Q: What does LDA give for monoclinic SiSSe [P2<sub>1</sub>/c] (remark: doubtful)?
A: The hole effective mass m<sub>h</sub>* harmonically averaged over directions is 1.310 m0.

Q: What does MACE-MPA-0 (machine-learned potential) give for rock-salt tin monosulfide?
A: The relative energy E<sub>rel</sub> (reference: Imm2 structure) is 40.03 meV atom⁻¹.

Task: estimate the PBEsol result for 3R-AgScO<sub>2</sub>.
Answer: calculated minimum direct energy gap 2.692 eV

Q: What does r2SCAN-L give for tetragonal Zr<sub>2</sub>Ti<sub>2</sub>BiSb [I4mm]?
A: The calculated E<sub>g</sub> is 0.00 eV.

Task: estimate the HSE06 result for MgCd2SSe2 [Imm2].
Answer: K<sub>0</sub> 53 GPa

Task: estimate the MACE-MPA-0 (machine-learned potential) result for hexagonal silicon diselenide (SiSe<sub>2</sub>) [P6<sub>3</sub>/mmc] (remark: doubtful: it includes the strain energy of another functional's geometry).
Answer: E<sub>form</sub> 0.06 eV/atom
Experiment gives SiSe2 (phase not stated) a formation enthalpy of -177.6 kJ/mol (single crystal, 298.15 K, fluorine combustion calorimetry).

Q: What does LDA give for rhombohedral W<sub>2</sub>CoAl<sub>3</sub> [R-3m]?
A: The electronic density of states near the Fermi level (within about 0.2 eV) is 0.307 states/eV per atom.

Q: What does PET-OMat-S (machine-learned potential) give for Cu2Sb-type MnAlGe [P4/nmm]?
A: The cell volume per atom is 14.9 Å3/atom.
In experiments on MnAlGe (P4/nmm), the volume is 15.15 Å³/atom (diffraction).

Task: estimate the r2SCAN result for TlCuSnTe3 [P21/m].
Answer: cell volume per atom 30.7 Å3/atom

Q: What does r2SCAN give for hexagonal Zr<sub>2</sub>CrN [P6<sub>3</sub>/mmc] (remark: not the ground state)?
A: The electronic density of states near the Fermi level (within about 0.2 eV) is 0.607 states/eV per atom, the near-E<sub>F</sub> spin polarization is 21.79 % and the highest spin moment of any atom is 3.296 Bohr magnetons.

Task: estimate the r2SCAN result for hexagonal lutetium monosulfide (LuS) [P6<sub>3</sub>/mmc].
Answer: electronic density of states near the Fermi level (within about 0.2 eV) 0.265 states/eV per atom

Task: estimate the PET-OMat-S+D3(BJ) (machine-learned potential) result for monoclinic GeCl<sub>2</sub>Br<sub>2</sub> [C2/c] (4.5 GPa).
Answer: cell volume per atom 24.5 Å3/atom